Calculations on NaLaVO4 (I4mm) (spins alternating (110) planes) with DFT-PBE yield a highest spin magnetic moment among all atomic sites of 0.726 Bohr magnetons and a ΔE with respect to the FM-initialized state of 30.18 meV per V atom.

With DFT-r2SCAN, we obtain for zinc chromite (I4_1/amd) a highest spin magnetic moment among all atomic sites of 2.818 Bohr magnetons.

With LDA+U, we obtain for theophrastite (H2NiO2) (at 2 GPa) a highest spin magnetic moment among all atomic sites of 1.766 Bohr magnetons. Measurements on H2NiO2 (beta, brucite type, P-3m1) at ambient pressure find an ordered moment of 2 μB (powder, for Ni, neutron diffraction).

Calculations on MnP2FeO6 (R3) with DFT-r2SCAN yield a highest spin magnetic moment among all atomic sites of 4.494 Bohr magnetons.

Calculations on PdFe (Pm-3m) with DFT (LDA) (remark: not the ground state) yield a highest spin magnetic moment among all atomic sites of 2.922 Bohr magnetons. Experiment gives PdFe (CuAuI type, P4/mmm) an ordered moment of 2.85 μB (for Fe).

Calculations on Mn4Te3Se (R-3m) (+0.75% uniaxial strain along [0001]) with DFT-PBEsol yield a highest spin magnetic moment among all atomic sites of 3.941 Bohr magnetons, a ΔE vs. the undeformed cell of 0.167 meV per atom and a uniaxial stress σ (positive in tension) of 0.479 GPa.

With PBE+U, we obtain for Sr2MnGa2O6 (Cmce) a highest spin magnetic moment among all atomic sites of 4.610 Bohr magnetons.

Calculations on kirschsteinite (CaFeSiO4) with DFT-r2SCAN yield a highest spin magnetic moment among all atomic sites of 3.650 Bohr magnetons.